First-principles data

SrScAl4 (space group F-43m) / r2SCAN (remark: metallic, and in good metals electrons carry most of the heat) / K/G 1.53 / longitudinal elastic wave velocity (v_l) 6.33 km/s / sound velocity v_T (shear mode) 3.74 km/s / average elastic wave velocity v_m 4.14 km/s / T_Debye 450 K / theoretical minimum κ_L 1.0 W m-1 K-1
C8H14N4O4S2Zn (space group C2/c) / r²SCAN+rVV10 / elastic constant C46 9.5 GPa
Ca4SbTe2I (space group I4/mmm) / r²SCAN+rVV10 / d_NN(Ca–Sb) 3.02 Å / d_NN(Ca–I) 3.17 Å / d_NN(Ca–Te) 3.18 Å
Al9Rh3La2 (space group Cmcm) / r2SCAN / La 5d projected DOS at the Fermi level (states/eV per La atom) 0.73 / La 4f projected DOS at the Fermi level (states/eV per La atom) 0.064 / Rh 4d projected DOS at the Fermi level (states/eV per Rh atom) 0.32 / Al 3p projected DOS at the Fermi level (states/eV per Al atom) 0.27
RbLuZnTe2S (space group Cmcm) / r²SCAN+rVV10 / main component V_zz of the EFG tensor at Rb 2.82 ×10²¹ V/m² / η_Q(Rb) 0.44 / Rb quadrupolar coupling magnitude 9.10 MHz / max. NQR freq. (Rb) 4.69 MHz / main component V_zz of the EFG tensor at Lu 6.11 ×10²¹ V/m² / η_Q(Lu) 0.77
CuLu2KS4 (space group Cmcm) / r2SCAN / Cu 3d-band center vs. VBM (occupied states) -1.98 eV / S 3p orbital occupancy per atom 4.9 / S 3p-band center vs. VBM (occupied states) -3.19 eV
TiCrGaO6 (space group P42nm) / r²SCAN+U / local magnetic moment on Cr 1.11 Bohr magnetons
Sc4Pd5Zn (space group P4/mmm) / r2SCAN / Sc 3d orbital occupancy per atom 1.7 / band center ε_3d − E_F of occupied Sc states -2.47 eV / Pd 4d orbital occupancy per atom 9.3 / band center ε_4d − E_F of occupied Pd states -3.61 eV / Zn 3d orbital occupancy per atom 10 / band center ε_3d − E_F of occupied Zn states -7.56 eV
Au2VTa2 (space group I4/mmm) / r2SCAN / N(E_F) with SOC 0.73 per eV per atom
CuAg6F8 (space group C2/m) / r2SCAN / d_NN(Cu–F) 1.89 Å / d_NN(Ag–F) 2.40 Å
Ni2Zr2Si (space group C2/c) / r2SCAN / average partial charge on zirconium by Bader partitioning 1.46 e / average partial charge on nickel by Bader partitioning -1.14 e / average partial charge on silicon by Bader partitioning -0.64 e
Ga4Au9Ag2 (space group P-3m1) / r2SCAN / Re(ε) at 633 nm -17 / imaginary part of the dielectric function at 633 nm 9.9
Li2MnVP2O10H2 (space group P-1) / r²SCAN+U / Mn quadrupolar coupling magnitude 34.6 MHz / max. NQR freq. (Mn) 9.35 MHz / main component V_zz of the EFG tensor at V -8.89 ×10²¹ V/m² / η_Q(V) 0.56 / V quadrupolar coupling magnitude 11.2 MHz / max. NQR freq. (V) 2.32 MHz
SiO2 (space group P-1) / r2SCAN / average Bader volume per Si atom 2.7 Å3 / average Bader volume per O atom 18.2 Å3
barium hafnium sulfide (BaHfS3) (space group R-3c) / r2SCAN / d_NN(Hf–S) 2.52 Å / d_NN(Ba–S) 3.17 Å
Ga2ZnSc (space group P4/mmm) / r2SCAN / elastic constant C11 169 GPa / elastic constant C12 47.1 GPa / elastic constant C13 49.0 GPa / elastic constant C33 180 GPa / elastic constant C44 69.0 GPa / elastic constant C66 70.7 GPa
PtIrNb6 (space group Pm-3) / r2SCAN / E_form -0.5 eV per atom
Cu3LaLi4F12 (space group Im-3) / r²SCAN+U / E_form -2.8 eV per atom
HfTiZn2 (space group P4/mmm) / r2SCAN / Hf 5d projected DOS at the Fermi level (states/eV per Hf atom) 0.34 / Ti 3d projected DOS at the Fermi level (states/eV per Ti atom) 0.47 / Zn 3d projected DOS at the Fermi level (states/eV per Zn atom) 0.007
CrPd12Sb3 (space group P4/mmm) / r2SCAN / volume per atom 16 Å3/atom
Ge2SeS (space group Pmc21) / HSE06 / calculated electronic band gap 1.6 eV [measured: Ge2SeS (alloy, Pnma): band gap 1.38 eV (polarised absorption and photoreflectance)]
Ir7Ca4As6 (space group Im-3m) / r2SCAN / interband part of Im ε(ω) at a photon energy of 3 eV 15 / interband part of Im ε(ω) at a photon energy of 5 eV 9.6
Sn2Ni2TaSc (space group R3m) / HSE06 / calculated lowest direct bandgap 1.38 eV / calculated band-gap energy (incl. SOC) 0.51 eV / calculated minimum direct band gap with spin-orbit coupling 1.35 eV
AlGa12Zn6 (space group R-3) / r2SCAN / volume-normalized absorption cross section of a small nanosphere in water (400–700 nm) 6.0 μm²/μm³ / volume-normalized absorption cross section of a small nanosphere in water (700–1350 nm) 1.3 μm²/μm³